DFT results

We ran r2SCAN meta-GGA on Ca2Zn2SiGe (P-6m2) (remark: without LO-TO splitting) and found that its ω_max(Γ) is 316 cm⁻¹.

When Zr2SiGeO8 (I-4m2) is calculated with HISS (remark: without LO-TO splitting), the ω_max(Γ) is 1008 cm⁻¹.

When Sc3Sb2 (R-3m) is calculated with r2SCAN meta-GGA (remark: without LO-TO splitting), the ω_max(Γ) is 287 cm⁻¹.

When Ni2PdIn (P4/mmm) (fixed Ni2AuIn cell) is calculated with SevenNet-l3i5 (machine-learned potential) (remark: without LO-TO splitting), the ω_max(Γ) is 220 cm⁻¹.

When GaGeO3 (P-31m) (-2.4% axial strain in the [11-20] direction) is calculated with DFT (PBEsol) (remark: without LO-TO splitting), the ω_max(Γ) is 777 cm⁻¹.

We ran DFT (PBEsol) on Ca2HgCuP2 (P-6m2) (remark: without LO-TO splitting) and found that its ω_max(Γ) is 333 cm⁻¹.

We ran DFT (PBEsol) on YRuGa (P-6m2) (remark: without LO-TO splitting) and found that its ω_max(Γ) is 239 cm⁻¹.

When Cu5Si (P-62m) is calculated with PET-MAD-S 1.6 (machine-learned potential) (remark: without LO-TO splitting), the ω_max(Γ) is 293 cm⁻¹.

We ran DFT (PBEsol) on SnNb3C2Ge2 (Pmm2) (remark: without LO-TO splitting) and found that its ω_max(Γ) is 694 cm⁻¹.

We ran DFT-LDA on RbMg4P2As (P4/mmm) (remark: without LO-TO splitting) and found that its ω_max(Γ) is 355 cm⁻¹.

When Li2AgSn (F-43m) is calculated with vdW-DF2 (remark: without LO-TO splitting), the ω_max(Γ) is 268 cm⁻¹.

We ran r²SCAN+D3(BJ) on wolframite-type ScTaO4 (P2/c) (-2% axial strain in the [100] direction) (remark: without LO-TO splitting) and found that its ω_max(Γ) is 844 cm⁻¹.

We ran PET-OMAD-S (machine-learned potential) on Ga3BP4 (P-4m2) (remark: without LO-TO splitting) and found that its ω_max(Γ) is 633 cm⁻¹.

When TaNbCu3Al3 (P4mm) ((001)-plane biaxial strain: +3%) is calculated with DFT (PBEsol) (remark: without LO-TO splitting), the ω_max(Γ) is 311 cm⁻¹.

We ran r2SCAN meta-GGA on LiCu2PSe4 (I-42m) (remark: without LO-TO splitting) and found that its ω_max(Γ) is 383 cm⁻¹.

We ran DFT (PBEsol) on Li2BaZrO4 (I-42m) (remark: without LO-TO splitting) and found that its ω_max(Γ) is 665 cm⁻¹.

When GeSi9C2 (Pmm2) is calculated with PET-MAD-S 1.6 (machine-learned potential) (remark: without LO-TO splitting), the ω_max(Γ) is 656 cm⁻¹.

We ran DFT (PBEsol) on GaAl4P2As3 (Imm2) (remark: without LO-TO splitting) and found that its ω_max(Γ) is 438 cm⁻¹.

We ran r2SCAN meta-GGA on Ga3B4P7 (R3m) (remark: without LO-TO splitting) and found that its ω_max(Γ) is 764 cm⁻¹.

When NiCuAl2 (R3m) is calculated with EAM (force field) (remark: doubtful: it relaxed to a cell whose proportions differ from the given one's by over 8%; without LO-TO splitting), the ω_max(Γ) is 295 cm⁻¹.

We ran DFT (PBEsol) on Ga6AlAs7 (R3m) (remark: without LO-TO splitting) and found that its ω_max(Γ) is 370 cm⁻¹.

When 3R-NbSe2 (R3m) ((0001)-plane biaxial strain: -1%) is calculated with GFN1-xTB (tight binding) (remark: doubtful: it relaxed to a cell whose proportions differ from the given one's by over 8%; without LO-TO splitting), the ω_max(Γ) is 272 cm⁻¹.

When Ti4S2Se5Te (P3m1) is calculated with r²SCAN+rVV10 (remark: without LO-TO splitting), the ω_max(Γ) is 352 cm⁻¹.

When CuTa2Sb3 (P-4m2) is calculated with DFT-LDA (remark: without LO-TO splitting), the ω_max(Γ) is 206 cm⁻¹.

When antifluorite Mg2C is calculated with HSE06 hybrid DFT (remark: without LO-TO splitting), the ω_max(Γ) is 418 cm⁻¹.

When InSiTe3 (P-31m) ((0001)-plane biaxial strain: +2.4%) is calculated with DFT-LDA (remark: without LO-TO splitting), the ω_max(Γ) is 489 cm⁻¹.

We ran r2SCAN meta-GGA on Sc3In2Al2N7 (R-3m) ((0001) in-plane biaxial strain of +2%, no out-of-plane cell relaxation) (remark: without LO-TO splitting) and found that its ω_max(Γ) is 680 cm⁻¹.

When TeO2 (Fdd2) is calculated with DFT (PBEsol) (remark: doubtful: it relaxed to a cell whose proportions differ from the given one's by over 8%; without LO-TO splitting), the ω_max(Γ) is 702 cm⁻¹. Experiment gives TeO2 (P41212) a highest zone-centre phonon of 786 cm⁻¹ (at 85 K, by Raman scattering, on a single crystal).

We ran DFT (PBEsol) on MgHfIrZn (F-43m) (fixed MgTiIrZn cell) (remark: without LO-TO splitting) and found that its ω_max(Γ) is 326 cm⁻¹.

When Ca2NbN3 (C2/c) is calculated with PET-OMat-S+D3(BJ) (machine-learned potential) (remark: without LO-TO splitting), the ω_max(Γ) is 737 cm⁻¹.

We ran r2SCAN meta-GGA on Pd3Ge (Pm-3m) (remark: without LO-TO splitting) and found that its ω_max(Γ) is 221 cm⁻¹.

When Cd8S3SeTe4 (P3m1) is calculated with DFT (PBEsol) (remark: without LO-TO splitting), the ω_max(Γ) is 275 cm⁻¹.